Simulation summary

DFT-HSE06 run on Ga2PSb (I-42d) finished: calculated band gap Eg = 1.7 eV
DFT-PBEsol run on ZrTa2C3 (I4/mmm, #139) finished: ρ × λ parallel to the c axis = 8.794 10⁻¹⁶ Ω m²
GLLB-SC run on Al3BN4 (Cm) finished: mh* (harmonic average over directions) = 0.829 m0
PET-MAD-S 1.6 (machine-learned potential) run on HgGaO2 (P63/mmc, #194) finished: elastic modulus C44 = 7.85 GPa, polycrystalline Poisson's ratio ν (Hill average) = 0.369
DFT-PBEsol run on beryllium telluride (F-43m, #216) finished: conduction-band effective mass = 0.34 m0
MACE-MPA-0 (machine-learned potential) run on AgCuAl2 (Pmm2, #25) finished: lowest ω_opt(Γ) (< 0 if imaginary) = 91.87 cm⁻¹
DFT-PBEsol run on AlB2-type hafnium diboride (P6/mmm, #191) finished: elastic modulus C33 = 475.4 GPa, elastic modulus C44 = 276.3 GPa, polycrystalline Poisson's ratio ν (Hill average) = 0.133, polycrystalline longitudinal sound velocity = 7.309 km/s, transverse acoustic velocity vT in polycrystalline form = 4.755 km/s, elastic Debye temperature θD = 726.5 K [experiment: Poisson's ratio = 0.12 (298 K), Debye temperature = 550 K]
DFT-PBEsol run on fcc platinum finished: bulk modulus B = 288 GPa [experiment: bulk modulus = 278.3 GPa (300 K)]
PET-MAD-S 1.6 (machine-learned potential) run on YGaN2 (P-4m2) finished: Hill shear modulus = 42.75 GPa, Young's modulus (Voigt–Reuss–Hill average) = 116.4 GPa, elastic modulus C11 = 236.6 GPa, elastic modulus C12 = 69.30 GPa, elastic modulus C13 = 123.4 GPa, elastic modulus C33 = 158.0 GPa
HSE06@PBE run on 2H-SiC (P63mc), -0.5% biaxial strain in the (10-10) plane finished: calculated smallest direct gap = 5.053 eV [experiment: unstrained SiC (3C, F-43m): smallest direct gap = 6.0 eV (298 K)]
DFT-PBE run on rock-salt lanthanum monotelluride finished: cell volume per atom = 34 Å³ per atom [experiment: volume = 33.11 Å³/atom (diffraction)]
DFT-r2SCAN run on WMoCSi (Pmm2, #25) finished: unit-cell parameter a = 2.925 Å, b = 3.064 Å, unit-cell parameter c = 5.748 Å, mass density = 10.31 g/cm3, avg. NN distance rNN = 2.284 Å
DFT-PBE run on HgZnTe2 (P3m1, #156) finished: ΔHf = -0.3 eV per atom
DFT-PBEsol run on magnesium germanium nitride (R3m, #160) finished: cell volume per atom = 12 Å³ per atom
DFT-PBEsol run on LaNi2P2 (I4/mmm, #139) finished: bulk modulus B = 139 GPa
DFT-PBE run on Cu2SiO3 (Cmc21, #36) finished: conduction-band effective mass = 0.74 m0
DFT-r2SCAN run on W5Nb3 (R32, #155) finished: ΔHf = 0.1 eV per atom
DFT-PBEsol run on RuCuAl2 (P4/mmm, #123) finished: cell volume per atom = 13 Å³ per atom
DFT-PBEsol run on rock-salt lead sulfide, biaxially strained by +1% in the (001) plane finished: lowest ω_opt(Γ) (< 0 if imaginary) = 50.81 cm⁻¹
PET-OMat-S (machine-learned potential) run on gold (Fm-3m, #225), biaxially strained by -2% in the (001) plane finished: cell volume per atom = 18 Å³ per atom [experiment: unstrained Au (Fm-3m): volume = 16.96 Å³/atom (diffraction)]
DFT-PBEsol run on ScAu2Mg (Fm-3m, #225) finished: cell volume per atom = 18 Å³ per atom
DFT-PBEsol run on cubic potassium antimonide (remark: doubtful) finished: mean high-frequency relative permittivity = 7.295, mean long-wavelength refractive index = 2.701
vdW-DF2 run on NbTa3 (P4/mmm, #123) finished: calculated band gap Eg = 0.0 eV
DFT-PBEsol run on Mg3Sb2 (P-3m1), -1.5% uniaxial strain along [11-20] (remark: without LO-TO splitting) finished: ω_max(Γ) = 247 cm⁻¹